First-principles data

We ran r2SCAN, of the electrons alone, at long wavelengths on lithium sulfate (Li2SO4) [#87] and found that its birefringence Δn is 0.016 and its refractive index is 1.400. When Li2SO4 (P21/c) is measured, the size of the birefringence is 0.01 (at 589 nm). When Li2SO4 (monoclinic, P21/c) is measured, the refractive index is 1.465 (at 589 nm, 298 K).
When rock-salt thallium chloride is calculated with r2SCAN, of the electrons alone, at long wavelengths, the birefringence Δn is 0.000 and the refractive index is 2.049. Measurements on TlCl (Pm-3m) find a refractive index of 2.247 (at 589 nm).
We ran r2SCAN, of the electrons alone on LaBi2S4Br [C2/m] and found that its birefringence Δn is 0.314 and its refractive index is 2.959.
When Cl2La2Si [#166] is calculated with r2SCAN, of the electrons alone, the birefringence Δn is 1.773 and the refractive index is 3.308.
We ran r2SCAN, of the electrons alone, at long wavelengths on Ag2RbSc3Te6 [#12] and found that its birefringence Δn is 0.217 and its refractive index is 3.080.
When NaCuZnTe2 [I-4m2] is calculated with r2SCAN, of the electrons alone, at long wavelengths, the birefringence Δn is 0.109 and the refractive index is 2.738.
When K2PtCl4 [P4/mmm] is calculated with r2SCAN, of the electrons alone, at long wavelengths, the birefringence Δn is 0.116.
We ran HSE06, of the electrons alone, at long wavelengths on Na4O5W [#2] and found that its birefringence Δn is 0.078 and its refractive index is 1.739.
When In2Se4Te [#87] is calculated with r2SCAN, of the electrons alone, at long wavelengths, the birefringence Δn is 0.472 and the refractive index is 3.012.
When CFN2Sc [#15] is calculated with HSE06, of the electrons alone, at long wavelengths, the birefringence Δn is 0.639 and the refractive index is 1.819.
When Rb2S4TeZn2 [#12] is calculated with r2SCAN, of the electrons alone, at long wavelengths, the birefringence Δn is 0.685 and the refractive index is 2.285.
We ran r2SCAN, of the electrons alone, at long wavelengths on CKNO5 [#1] and found that its birefringence Δn is 0.179.